Cs2Pb2Br3Cl3 (Fmmm) was studied in DFT (r2SCAN), where its mean interatomic distance between chlorine and its 2 nearest neighbouring atoms equals 2.833 Å.

Within DFT (PBE), P substituting for Se (site 1 of 3) in HfSn4S7Se3 (P1) (1 in 6) (remark: doubtful: it includes the strain energy of another functional's geometry) is found to have an energy of substitution of 1.85 eV.

Within MACE-MPA-0+D3(BJ) (machine-learned potential), the neutral lithium interstitial (Liᵢ) in CdZnS₂ (P3m1, trigonal) (36-atom supercell, elemental reference states) is found to have a defect formation enthalpy ΔHf of -1.05 eV.

Within DFT (PBE), the titanium nitride(001) surface (14.7 Å thick) is found to have a DOS within ~0.2 eV of EF of 0.448 states/eV per atom.

A 2D form of InGaSSe (R3m, rhombohedral) (2-layer stack) was studied in PBE+D3, where its conduction-band effective mass equals 0.16 m₀.

Silicon replacing phosphorus (Si_P) (site 1 of 3) in Ga₃Al₃P₅As (Pmm2, orthorhombic) (on 1 of 10 sublattice sites) was studied in revPBE+D3(BJ) (remark: doubtful), where its total spin moment ms of the cell equals 0.436 μB and its maximum spin magnetic moment on a single atom equals 0.128 μB.

Within DFT (LDA), the (100) surface of Si2GeSn (Pmma) (6.0 Å film, hydrogen-capped) is found to have an ionization potential (IP) of 4.60 eV.

Within DFT (r2SCAN), the δ′-LiAl₃(111) surface (16.3 Å thick) is found to have a surface formation energy of 0.86 J m-2.

A neutral B interstitial in IrCuAl4 (I422) (24-atom cell) was studied in DFT (PBE), where its maximum atomic displacement in the host lattice equals 0.439 Å.

the fcc ytterbium(001) surface (Fm-3m, cubic) (10.7 Å thick) was studied in DFT (r2SCAN), where its mean NN distance equals 3.799 Å, its geometric slab thickness excluding atomic radii equals 8.137 Å and its minimum interatomic distance equals 3.799 Å.

Si substituting for P (next to 3 Al and 1 In) in In2AlP2As (P3m1) (1 in 8) was studied in PET-OMat-S (machine-learned potential), where its energy of substitution equals 1.58 eV.

the cesium oxide(11-20) surface (R-3m, rhombohedral) (6.4 Å thick) was studied in DFT (LDA), where its surface formation energy equals 0.44 J m-2.

Within PBE+D4, the GaAlAs₂(11-20) surface (P3m1, trigonal) (4.0 Å thick) (remark: doubtful: it includes the strain energy of another functional's geometry) is found to have a surface formation energy of 0.74 J m-2.

the pyrite-type tin dioxide(001) surface (Pa-3, cubic) (7.7 Å thick) was studied in RPBE, where its conduction band minimum below the vacuum level equals 6.21 eV. In experiments on SnO2 (P42/mnm), the electron affinity is 4.8 eV.

MgCd₂HgTe₄ (Cm, monoclinic) was studied in DFT (PBEsol) (remark: doubtful), where its average high-frequency dielectric constant equals 9.316 and its orientationally averaged refractive index in the long-wavelength limit equals 3.052.

the cubic cobalt monogermanide(001) surface (11.6 Å thick) was studied in optB86b-vdW, where its computed E_gap equals 0.00 eV. In experiments on bulk CoGe (P213), the band gap is 0 eV (metallic, no gap).